DFT results

Formula  Symmetry  System  Functional  Remark  Result  experiment
w-boron nitride  -  +3% biaxial strain in the (0001) plane, other dimensions held  DFT (r2SCAN)  -  strain energy 34.06 meV/atom; average in-plane normal stress (+ tensile, − compressive) 28.79 GPa  -
FeCo₂NiB₂ (iron cobalt nickel boride)  Fmm2  -3% biaxial strain in the (100) plane  DFT-PBEsol  -  net magnetic moment μ 0.63 μB per atom  -
SbAlSe₂Te  R3m  -  DFT (r2SCAN)  -  hole effective mass m_h* harmonically averaged over directions 0.291 m_0  -
Co₃NiSi₄ (cobalt nickel silicide)  R3  +2.4% uniaxial strain along [0001], other dimensions held  DFT (LDA)  doubtful  strain energy 7.205 meV/atom  -
NbW3  P2/m  -  DFT-PBEsol  -  ρ_calc 16.66 g/cm3; ⟨d_NN⟩ 2.746 Å; a 2.752 Å; b lattice parameter 4.495 Å; lattice constant c 5.276 Å; β (conventional cell) 100.1 deg  -
Sc2ZnPb  P4/mmm  -  DFT-PBEsol  without LO-TO splitting  highest Γ-point phonon frequency 222 1/cm  -
AgLi₇O₄ (silver lithium oxide)  Cm  -  HSEsol  -  calculated E_g (direct) 3.673 eV  -
intermetallic Ag₂CdSn  P3m1  -1.5% biaxial strain in the (10-10) plane  DFT-PBE  doubtful  strain energy 0.235 meV/atom  -
Au₅Sb (gold antimonide)  R32  -  PET-OMat-S (machine-learned potential)  -  Voigt–Reuss–Hill shear modulus 17.62 GPa; E_Hill 50.29 GPa; elastic tensor component C11 132.3 GPa; elastic tensor component C12 99.36 GPa; elastic tensor component C13 109.1 GPa; elastic tensor component C33 141.5 GPa  -
intermetallic SmNiFeSn₂  I4̄m2  -  MACE-MPA-0 (machine-learned potential)  -  Voigt–Reuss–Hill shear modulus 12.51 GPa; E_Hill 35.60 GPa; elastic tensor component C11 97.91 GPa; elastic tensor component C12 54.83 GPa; elastic tensor component C13 73.23 GPa; elastic tensor component C33 105.8 GPa  -
NaCrO2  C2/m  +3% biaxial strain in the (001) plane  DFT (LDA)  -  net magnetic moment μ 0.00 μB per atom  -
Nb₂CN  P3m1  +1.2% uniaxial strain along [1-100]  DFT-PBEsol  -  calculated E_gap 0.00 eV  -
InGa₃N₄ (indium gallium nitride)  P3m1  -  DFT-PBE  -  hole effective mass m_h* harmonically averaged over directions 0.415 m_0  -
wurtzite cadmium sulphide  P6₃mc  -  DFT-PBEsol  without LO-TO splitting  highest Γ-point phonon frequency 296 1/cm  CdS (F-43m): highest zone-centre phonon 246 cm⁻¹ (film, 4.1 nm, 100 K, in situ resonant Raman)
alpha-LiFeO2-type lithium indium oxide  -  +2.4% biaxial strain in the (001) plane  AM05  -  strain energy 8.133 meV/atom; average in-plane normal stress (+ tensile, − compressive) 4.641 GPa  -
gallium nitride  -  -1.5% biaxial strain in the (11-20) plane  MACE-MPA-0+D3(BJ) (machine-learned potential)  -  lowest ω_opt(Γ) (< 0 if imaginary) 131.1 1/cm  -
GeSiO₄  Cc  +0.8% biaxial strain in the (001) plane  revPBE  doubtful  hole effective mass m_h* harmonically averaged over directions 3.382 m_0  -
Al4AsSb3  R3m  +3% biaxial strain in the (0001) plane  DFT (r2SCAN)  -  cell volume per atom 29.0 Å³ per atom  -
vanadium disulfide  -  2D form, +1.5% uniaxial strain along a shortest lattice vector, other dimensions held  DFT (LDA)  -  calculated E_gap 0.00 eV  -
Hf₅TiN₆ (hafnium titanium nitride)  P3̄m1  -  DFT-PBE  -  a 3.187 Å; lattice constant c 15.54 Å; ρ_calc 12.44 g/cm3; ⟨d_NN⟩ 2.243 Å  -
In₃Al₂GaSe₆ (indium aluminum gallium selenide)  -  2D form, +2.25% biaxial strain in its plane  PBE0@PBE  -  calculated E_g (direct) 3.065 eV  -
intermetallic Fe₂Co₃Ni  P3m1  +3% biaxial strain in the (11-20) plane, other dimensions held  DFT (LDA)  -  net magnetic moment μ 1.81 μB per atom  -
BaZrSb6  C2/m  -  DFT-PBE  -  shortest center-to-vertex distance in the Sb coordination polyhedron 2.873 Å; distance from antimony to the furthest atom in its first coordination sphere 3.071 Å  -
ZrRuGe2Si2  C2  -  MACE-MPA-0 (machine-learned potential)  -  cell volume per atom 15.7 Å³ per atom  -
RbAgCl₂ (rubidium silver chloride)  P4/mmm  -  WC  -  calculated E_gap 1.30 eV  -
intermetallic Ag₃In₃Sn₂  Pmm2  -  DFT (r2SCAN)  -  E_f 0.11 eV per atom  -
intermetallic Lu₄MnGa₁₂  Im3̄m  -  DFT-PBE  -  E_f -0.47 eV per atom  -
Cd₃ZnS₄ (cadmium zinc sulfide)  P4̄3m  on the lattice of Cd3ZnSe4  DFT (LDA)  -  calculated E_gap 0.91 eV  -
iridium ditelluride  C2/m  -  PBE+D3(BJ)  -  shortest distance between iridium and a neighbouring atom 2.600 Å  -
IrAuGe₂ (iridium gold germanide)  Pmn2₁  -  PET-OMAD-S (machine-learned potential)  -  Voigt–Reuss–Hill shear modulus 47.39 GPa; E_Hill 128.6 GPa  -
CaZrPd4Bi2  R-3m  +1.5% biaxial strain in the (0001) plane  DFT-PBEsol  -  cell volume per atom 20.0 Å³ per atom  -
Ge₇C  Amm2  -  MS2  -  electronic density of states near the Fermi level (within about 0.2 eV) 0.095 states/eV per atom  -